First-principles data

formula & space group & theory & remark & theoretical band gap [eV] & lab value \\
\hline
Y2Cd14Ga3 & R-3m & PBEsol & - & 0.00 & - \\
cubic spinel In$_5$AgS$_8$ & F$\bar{4}$3m & HSE06 & - & 1.00 & In5AgS8 (alloy, Fd-3m): band gap = 1.9 eV (20 K, optical absorption edge) \\
D022 Ga$_3$Nb & - & r2SCAN & - & 0.00 & - \\
Be$_2$ZnHgTe$_4$ & Pmm2 & DD-r²SCANH with spin-orbit coupling & - & 1.92 & - \\
Se$_2$S & C2 & HSE06 & - & 2.05 & - \\
Cs2BeGeTe4 & Cc & HSE06 & - & 1.05 & - \\
Cs2SmReN4 & Pc & DD-r²SCANH & 4f levels left out & 3.64 & - \\
Sc$_4$SrO$_6$ & Cmcm & r²SCANh & - & 0.00 & - \\
chalcopyrite magnesium germanium arsenide & - & HSE06 & - & 1.51 & - \\
MoLiOCl$_2$F$_3$ & C2/m & HSE06 & - & 2.52 & - \\
Fe$_2$GdLaO$_6$ & Pm & r2SCAN & - & 1.66 & - \\
Al$_2$AuCuTe$_4$ & I$\bar{4}$2m & HSE06 & - & 1.25 & - \\
Al$_4$ZnON$_4$ & R3m & GW (G0W0 from r²SCAN) & - & 4.96 & - \\
Bi$_2$NbHf & Amm2 & r²SCAN+D4 & - & 0.00 & - \\
BaCsAsSe$_4$ & Pnma & HSE06 & - & 1.14 & - \\
B3As2P & I-4m2 & HSE06 & - & 1.72 & - \\
Ti2CdC & P63/mmc & PBEsol & - & 0.00 & - \\
Be3TiN3 & P63/mmc & r2SCAN & - & 0.00 & - \\
CdZnP4 & Pc & HSEsol & - & 2.10 & - \\
tetragonal Ti$_{2}$TaGaH & P4/mmm & r2SCAN & - & 0.00 & - \\
Er$_2$O$_6$S & C2/c & HSE06 & 4f levels left out & 7.20 & - \\
Mg2PN3 & Cmc21 & evGW0 & - & 6.03 & band gap = 5.3 eV (powder, N K-edge X-ray emission and absorption spectroscopy) \\
Ba$_2$AlTaO$_6$ (barium aluminum tantalate) & Fm$\bar{3}$m & DD-RSH-CAM with spin-orbit coupling & - & 6.27 & - \\
Hf2Ta6MoSn3 & Cccm & r2SCAN & - & 0.00 & - \\
AlMgSiAs$_3$ & C222$_1$ & evGW0 & - & 2.28 & - \\
YTlSe$_4$ & I4/mcm & HSE06 & - & 1.11 & - \\
Cd$_6$Cs$_6$Te$_{11}$ & Pmc2$_1$ & HSE06 & - & 1.32 & - \\
GaZn$_2$PN$_4$ & I$\bar{4}$2m & HSE06 & - & 3.27 & - \\
RbGe$_3$As$_3$ & Pnma & HSE06 & - & 1.78 & - \\
Sr2Mg2Sb3 & C2/m & r²SCAN+rVV10 & - & 0.53 & - \\
BeMg$_4$Si$_{10}$O$_{25}$ & P2/c & DD-r²SCANH & - & 9.57 & - \\
YSiS & P3m1 & PBEsol & - & 0.00 & - \\